Calculated properties

We ran revTPSS on calcium metagermanate perovskite (space group Pnma) and found that its a is 5.318 Å, its b-axis length is 7.492 Å and its unit-cell parameter c is 5.290 Å. In the lab, it shows a = 5.269, b = 7.445, c = 5.261 Å (diffraction, on the paper's own axes). When Pb4V2O4(Se2O5)(SeO3)4 (space group Fdd2) is calculated with HSE06+D3, the a is 12.229 Å, the b-axis length is 24.678 Å and the unit-cell parameter c is 12.916 Å. Measurements on it find a = 12.215, b = 25.029, c = 13.015 Å (296 K, diffraction, on the paper's own axes). We ran revPBE+D3 on antimonselite (antimony selenide) and found that its a is 11.403 Å, its b-axis length is 3.966 Å and its unit-cell parameter c is 11.247 Å. Measurements on it find a = 11.77, b = 3.962, c = 11.62 Å (diffraction, on the paper's own axes). When orthorhombic yttrium barium copper oxide (Ba₂YCu₃O₇) (space group Pmmm) is calculated with BLYP, the a is 3.862 Å, the b-axis length is 3.963 Å and the unit-cell parameter c is 12.132 Å. In experiments on it, a = 3.82, b = 3.885, c = 11.676 Å (diffraction, on the paper's own axes). We ran LAK on L21 Ru₂VSi and found that its a is 5.959 Å. We ran r2SCAN+D3 on iron aluminate spinel (remark: D3 may have made this false) and found that its a is 8.110 Å. Experimentally, it has a = 8.157 Å (spinel, 8% Fe on B site, X-ray diffraction). We ran rev-vdW-DF2 on n = 2 Ruddlesden–Popper Sr₃Ti₂O₇ and found that its a is 3.906 Å and its unit-cell parameter c is 20.360 Å. Experimentally, Sr3Ti2O7 (I4/mmm) has a = 3.899, c = 20.315 Å (295 K, powder XRD). When RbTiO(PO4) (space group Pna21) is calculated with PBE, the a is 13.136 Å, the b-axis length is 6.594 Å and the unit-cell parameter c is 10.671 Å. As measured, it has a = 12.963, b = 6.503, c = 10.562 Å (293 K, diffraction, on the paper's own axes). When B2 YMg is calculated with vdW-DF3-opt2, the a is 3.769 Å. As measured, it has a = 3.796 Å (experiment quoted from Pearson's Handbook). We ran RPBE on alpha-Zn3P2 (space group P42/nmc) and found that its a is 8.209 Å and its unit-cell parameter c is 11.592 Å. Experiment gives it a = 8.1, c = 11.45 Å (tetragonal). We ran LDA on cubic ZrO2 (space group Fm-3m) and found that its a is 5.026 Å. In the lab, it shows a = 5.07 Å (fluorite). We ran r2SCAN on alpha-strontium phosphate (space group R3̄m) and found that its a is 5.391 Å and its unit-cell parameter c is 19.821 Å. In the lab, it shows a = 5.39, c = 19.79 Å.